Calculated properties

Sr2CN2H2 (P-3m1) / hybrid DFT (HSE06) / single-crystal elastic constant C13 31.88 GPa / single-crystal elastic constant C33 99.00 GPa / single-crystal elastic constant C44 9.98 GPa / ν (Hill average) 0.334 / polycrystalline longitudinal sound velocity 4.860 km s⁻¹ / transverse elastic wave velocity in the polycrystal 2.425 km s⁻¹
Yb2O2Se (P-3m1), at 3 GPa / DFT (PBEsol) / single-crystal elastic constant C13 90.63 GPa / single-crystal elastic constant C33 244.9 GPa / single-crystal elastic constant C44 93.43 GPa / ν (Hill average) 0.271 / polycrystalline longitudinal sound velocity 5.039 km s⁻¹ / transverse elastic wave velocity in the polycrystal 2.823 km s⁻¹
BiCuFe (P4/nmm) / DFT (PBEsol) / single-crystal elastic constant C13 64.14 GPa / single-crystal elastic constant C33 113.0 GPa / single-crystal elastic constant C44 44.53 GPa / largest atomic spin magnetic moment 2.468 Bohr magnetons / orbital moment of the most magnetic element 0.116 Bohr magnetons / ν (Hill average) 0.309
Ag2Ca2F2STe (P4mm) / r2SCAN+rVV10 / single-crystal elastic constant C13 49.88 GPa / single-crystal elastic constant C33 89.81 GPa / single-crystal elastic constant C44 32.08 GPa / ν (Hill average) 0.300 / polycrystalline longitudinal sound velocity 4.494 km s⁻¹ / transverse elastic wave velocity in the polycrystal 2.402 km s⁻¹
B2CoFe2 (P4/mbm) / DFT-LDA (remark: doubtful: it relaxed to a cell whose proportions differ from the given one's by over 8%) / single-crystal elastic constant C13 290.6 GPa / single-crystal elastic constant C33 489.6 GPa / single-crystal elastic constant C44 221.5 GPa / largest atomic spin magnetic moment 0.086 Bohr magnetons / ν (Hill average) 0.303 / polycrystalline longitudinal sound velocity 8.189 km s⁻¹
GaMoNi2 (P4/mmm) / DFT (r2SCAN) / single-crystal elastic constant C13 182.2 GPa / single-crystal elastic constant C33 262.0 GPa / single-crystal elastic constant C44 137.5 GPa / ν (Hill average) 0.317 / polycrystalline longitudinal sound velocity 5.939 km s⁻¹ / transverse elastic wave velocity in the polycrystal 3.076 km s⁻¹
Au2Nb (P6/mmm) / DFT (PBEsol) / single-crystal elastic constant C13 97.71 GPa / single-crystal elastic constant C33 428.1 GPa / single-crystal elastic constant C44 44.67 GPa / ν (Hill average) 0.340 / polycrystalline longitudinal sound velocity 4.386 km s⁻¹ / transverse elastic wave velocity in the polycrystal 2.160 km s⁻¹
AgAuLu (I4mm) / DFT (PBEsol) / single-crystal elastic constant C13 80.75 GPa / single-crystal elastic constant C33 204.6 GPa / single-crystal elastic constant C44 48.61 GPa / ν (Hill average) 0.321 / polycrystalline longitudinal sound velocity 3.540 km s⁻¹ / transverse elastic wave velocity in the polycrystal 1.817 km s⁻¹
KScS2 (P63/mmc) / DFT-LDA / single-crystal elastic constant C13 32.92 GPa / single-crystal elastic constant C33 107.0 GPa / single-crystal elastic constant C44 36.81 GPa / ν (Hill average) 0.242 / polycrystalline longitudinal sound velocity 6.098 km s⁻¹ / transverse elastic wave velocity in the polycrystal 3.559 km s⁻¹
CNTiZr (P4/mmm) / DFT (PBEsol) / single-crystal elastic constant C13 108.0 GPa / single-crystal elastic constant C33 525.3 GPa / single-crystal elastic constant C44 164.7 GPa / ν (Hill average) 0.210 / polycrystalline longitudinal sound velocity 9.104 km s⁻¹ / transverse elastic wave velocity in the polycrystal 5.518 km s⁻¹ [experiment: CNTiZr (alloy, Fm-3m): Poisson's ratio = 0.21 (sound velocity)]
ScBi2O4Cl (P4/mmm) / DFT (r2SCAN) / single-crystal elastic constant C13 34.39 GPa / single-crystal elastic constant C33 98.22 GPa / single-crystal elastic constant C44 25.32 GPa / ν (Hill average) 0.277 / polycrystalline longitudinal sound velocity 4.395 km s⁻¹ / transverse elastic wave velocity in the polycrystal 2.440 km s⁻¹
Sr2TeI2 (R-3m) / r2SCAN+D3(BJ) / single-crystal elastic constant C13 9.32 GPa / single-crystal elastic constant C33 20.60 GPa / single-crystal elastic constant C44 7.33 GPa / ν (Hill average) 0.261
AsSU (I4/mmm) / DFT (r2SCAN) / single-crystal elastic constant C13 43.50 GPa / single-crystal elastic constant C33 154.9 GPa / single-crystal elastic constant C44 53.05 GPa / largest atomic spin magnetic moment 2.359 Bohr magnetons / ν (Hill average) 0.230 / polycrystalline longitudinal sound velocity 4.306 km s⁻¹ [experiment: AsSU (ZrSiS type, P4/nmm): ordered moment = 1.2 μB (for U)]
BiSF (P63mc), on the lattice of BiSeF / rev-vdW-DF2 / single-crystal elastic constant C13 16.60 GPa / single-crystal elastic constant C33 6.53 GPa / single-crystal elastic constant C44 7.93 GPa / ν (Hill average) 0.261 / polycrystalline longitudinal sound velocity 2.237 km s⁻¹ / transverse elastic wave velocity in the polycrystal 1.272 km s⁻¹
Ti2MnF9 (P-3m1) / DFT (PBEsol) / single-crystal elastic constant C13 79.32 GPa / single-crystal elastic constant C33 115.7 GPa / single-crystal elastic constant C44 59.94 GPa / largest atomic spin magnetic moment 4.292 Bohr magnetons / ν (Hill average) 0.333 / polycrystalline longitudinal sound velocity 6.806 km s⁻¹
ErGa5Ni (P4/mmm), at the lattice parameters of ScNiGa5 / DFT (r2SCAN) / single-crystal elastic constant C13 68.78 GPa / single-crystal elastic constant C33 227.7 GPa / single-crystal elastic constant C44 40.11 GPa / largest atomic spin magnetic moment 2.645 Bohr magnetons / ν (Hill average) 0.281 / polycrystalline longitudinal sound velocity 4.725 km s⁻¹